Computed values

SnSi7Ge8 (space group Pm) by PET-OMat-S (machine-learned potential) => frequency of the lowest Γ-point optical mode (negative values denote imaginary frequencies) 42.58 cm-1
Na6S5O (space group P31m) by DFT (PBEsol) => a-axis lattice constant 7.431 angstrom, unit-cell parameter c 5.209 angstrom, D_calc 2.095 g/cm3, average nearest-neighbour interatomic distance 2.267 angstrom, d_min(O–first shell) 1.714 angstrom, first-shell O bond distance (max.) 1.714 angstrom
GeTe (space group P63/mmc) by rev-vdW-DF2 => volume per atom 29 Å³ per atom; vs measured: GeTe (Fm-3m): volume = 27.16 Å³/atom (diffraction)
Si3C2Ge (space group P3m1) by PET-OMat-S (machine-learned potential) (remark: without LO-TO splitting) => highest optical phonon frequency at Γ 801 cm-1